With DFT-PBEsol, we obtain for SnCoCuAg [F-43m] an E_form of 0.2 eV/atom.
With MACE-MPA-0 (machine-learned potential), we obtain for Fe2BaPSb [I4mm] an elastic stiffness c44 of 55.72 GPa.
Calculations on AuCuSn8 [C222] with PBEsol+SOC yield a calculated VBM–CBM gap of 0.0 eV.
With MEAM (force field), we obtain for CuCo2 [I4/mcm] an average volume per atom of 13 A^3/atom.
With DFT-PBEsol, we obtain for PbGeTi2O6 [P4/mmm] a hole effective mass (harmonic mean over directions) of 0.418 m₀.
Calculations on Ni3PtGe2Si2 [Pm] (under an applied pressure of 3 GPa) with DFT (LDA) yield an average volume per atom of 13 A^3/atom.
Calculations on NbAs2 [I4/mmm] with PBE+D3(BJ) yield a N(E) within ~0.2 eV of E_F of 0.464 states/eV per atom and an average electron speed at the Fermi level of 8.116 10⁵ m/s.
With PET-OMAD-S (machine-learned potential), we obtain for VIn2PO8 [Amm2] ((001)-plane biaxial strain: +2.4%) an average volume per atom of 13 A^3/atom.
With DFT-PBE, we obtain for Cs2WI6 [Fm-3m] a lowest optical phonon frequency at Γ (imaginary shown as negative) of 21.51 cm^-1.
With PET-OMat-S (machine-learned potential), we obtain for ordered In0.5Al0.5Sb [P3m1] an average volume per atom of 33 A^3/atom.
Calculations on AlGaInP3 [P3m1] (P3m1 site ordering, fraction of unlike pairs = 0%) with GFN1-xTB (tight binding) yield an average volume per atom of 23 A^3/atom.
Calculations on RhLaGe3 [I4mm] ((110)-plane biaxial strain: +2.4%) with SCAN yield a calculated VBM–CBM gap of 0.0 eV. In experiments on unstrained RhLaGe3 (I4mm), the band gap is 0 eV (a metal, no gap).
With MACE-MPA-0 (machine-learned potential), we obtain for Ga2Sc5N7 [R-3m] an average volume per atom of 11 A^3/atom.
Calculations on NiSi [P6_3/mmc] with DFT-PBE yield an average volume per atom of 13 A^3/atom. Experimentally, NiSi (Pnma) has a volume of 12.15 Å³/atom (diffraction).
Calculations on ordered ZnS0.75Se0.25 [P3m1] (uniaxially strained by +2% along [11-20], zero transverse strain) with DFT-PBE yield a calculated VBM–CBM gap of 1.6 eV.
Calculations on Pd5Zr [F-43m] (constrained to the ZrCu5 lattice) with DFT-PBEsol yield a N(E) within ~0.2 eV of E_F of 0.527 states/eV per atom.
With DFT-PBEsol, we obtain for rutile RuO2 ((001)-plane biaxial strain: -1%) an average volume per atom of 10 A^3/atom. When unstrained RuO2 (P42/mnm) is measured, the volume is 10.46 Å³/atom (diffraction).
Calculations on 15R-SiC ((0001)-plane biaxial strain: +1%) with DFT-r2SCAN yield a lattice parameter a of 3.109 Å, a cell parameter along the c axis of 37.71 Å, a density ρ of 3.164 g/cm3, an average distance from each atom to its closest neighbor of 1.893 Å, a shortest bond length from C to its first coordination sphere of 1.890 Å and a longest C–X distance (X = first-shell neighbor) of 1.901 Å. Measurements on unstrained SiC (15-layer polytype, R3m) find a = 3.08, c = 37.7 Å. Measurements on unstrained SiC (15R, R3m) find a density of 3.21 g/cm³.
With DFT-PBE, we obtain for ScAuSbCl [R3m] (under an applied pressure of 1.5 GPa) a density ρ of 6.400 g/cm3, an average distance from each atom to its closest neighbor of 2.729 Å and a Sc-site bond length averaged over the 6 nearest neighbours of 2.949 Å.
With HSE03, we obtain for an isolated sheet of SnZrS2Se2 (remark: doubtful) an electron affinity (EA) of 6.2 eV.
Calculations on CuBa2TeO6 [I4/mmm] ((110)-plane biaxial strain: +3%) with DFT-PBEsol (remark: doubtful) yield a N(E) within ~0.2 eV of E_F of 0.226 states/eV per atom and a spin polarisation near the Fermi level of -32.06 %.
With DFT (LDA), we obtain for AlSb [R-3m] (at 4 GPa) an average volume per atom of 21 A^3/atom. As measured, AlSb (F-43m) at ambient pressure has a volume of 28.86 Å³/atom (diffraction).
With DFT (LDA), we obtain for Sn3MgO4 [P4mm] a calculated minimum direct band gap of 1.770 eV.
Calculations on RuP2 [Pnnm] (constrained to the RuAs2 lattice) with DFT-PBE yield a calculated VBM–CBM gap of 0.5 eV. Experimentally, unstrained RuP2 (Pnnm) has an optical gap of 1.0 eV (ceramic, 298 K, approximate, sintered, diffuse reflectance).
Calculations on Mn2VBAs [Cmcm] with DFT-PBE yield a net magnetization of 0.9 μB per atom.
With optB88-vdW, we obtain for Mo2TaSi6 [C222] a N(E) within ~0.2 eV of E_F of 0.304 states/eV per atom.
With DFT-PBEsol, we obtain for Co3Ni2Si10 [C2/m] an E_form of -0.6 eV/atom.
With PET-OMat-S (machine-learned potential), we obtain for PbSi5N8 [Pm] a G_VRH of 90.74 GPa, a Hill Young's modulus E_H of 226.3 GPa, a polycrystalline Poisson's ratio ν (Hill average) of 0.247, an isotropic aggregate V_P of 7.585 km/s, a S-wave velocity of the polycrystalline material of 4.396 km/s and a Debye temperature (elastic) of 641.5 K.
With WC, we obtain for Ge2ZrTiO6 [I4mm] an average volume per atom of 13 A^3/atom.
Calculations on ZnCdSi2O6 [R3] with DFT-r2SCAN yield an E_form of -2.3 eV/atom.
Calculations on K2ClBr [P4/mmm] (at 3 GPa) with B3LYP yield a calculated minimum direct band gap of 6.592 eV.
Calculations on NbTaN [Cm] ((001)-plane biaxial strain: +3%) with DFT-PBE yield a N(E) within ~0.2 eV of E_F of 0.381 states/eV per atom.